## cubic antiperovskite Ni3ZnN
r2SCAN results
computed E_gap: 0.00 eV
lab value: band gap 0 eV (perovskite, a metal, no gap)

## K2RhCl2F4 (space group #139)
HSE06 results
computed E_gap: 1.98 eV

## CoTiI6 (space group #12)
HSE06 results
computed E_gap: 1.63 eV

## Rb5RuO4 (space group P4/nmm)
HSE06 results
computed E_gap: 0.07 eV

## Hf2Mo3Al4 (space group #69)
r2SCAN results
computed E_gap: 0.00 eV

## SmGaSb2 (space group #20)
HSE06 results
remark: 4f levels left out
computed E_gap: 0.00 eV

## C30H22Cl4CuN8O4 (space group #2)
HSE06 results
computed E_gap: 2.57 eV

## RhPd2Zn5 (space group #139)
r2SCAN results
computed E_gap: 0.00 eV

## Cs4CaHg3F12 (space group #229)
HSE06 results
computed E_gap: 3.21 eV

## NiSbO2 (space group #166)
HSE06 results
computed E_gap: 0.00 eV

## Na2Mn2SnS6 (space group C2/m)
r2SCAN results
computed E_gap: 1.05 eV

## C18H14Cl2N2Zn (space group #2)
HSE06 results
computed E_gap: 3.68 eV

## EuGeSbO6 (space group #149)
HSE06 results
computed E_gap: 3.32 eV

## CaSc3Ni8 (space group #160)
r2SCAN results
computed E_gap: 0.00 eV

## Li2SrSiS4 (space group #121)
HSE06 results
computed E_gap: 3.78 eV
lab value: band gap 3.94 eV (powder, 295 K, diffuse reflectance)

## Pb2VO2(SeO3)2Cl (space group #4)
r2SCAN results
computed E_gap: 1.60 eV
lab value: Pb2VO2(SeO3)2Cl (monoclinic): band gap 2.41 eV

## LiBiS2 (space group #166)
HSE06 results
computed E_gap: 2.02 eV

## NiRh4Pt4 (space group #139)
r2SCAN results
computed E_gap: 0.00 eV

## KHg6 (space group #62)
r2SCAN results
computed E_gap: 0.00 eV

## Cs2DyErSe4 (space group #164)
HSE06 results
remark: 4f levels left out
computed E_gap: 2.63 eV

## Dy2S2ICl (space group Pmm2)
HSE06 results
remark: 4f levels left out
computed E_gap: 3.54 eV

## CsNa2AgCl4 (space group #63)
HSE06 results
computed E_gap: 4.74 eV

## RbInPo2 (space group #140)
HSE06 results
computed E_gap: 1.35 eV

## RbNp2Br7 (space group #65)
HSE06 results
computed E_gap: 3.41 eV

## Cs2KCa2Br7 (space group #139)
HSE06 results
computed E_gap: 5.40 eV

## MnNbF6 (space group #225)
GW (G0W0 from r2SCAN) results
computed E_gap: 3.64 eV

## K2MoO2S2 (space group #15)
HSE06 results
computed E_gap: 2.79 eV

## GdInTeO6 (space group #149)
r2SCAN results
computed E_gap: 3.40 eV

## Ba2CuScO4 (space group P4/mmm)
HSE06 results
computed E_gap: 3.45 eV

## La2MgBi4 (space group P-4m2)
r2SCAN+rVV10 results
computed E_gap: 0.00 eV

## Na2Yb(CO3)2F (space group C2/c)
HSE06 results
computed E_gap: 4.14 eV

## La2PI2 (space group P-3m1)
r2SCAN+rVV10 results
computed E_gap: 0.00 eV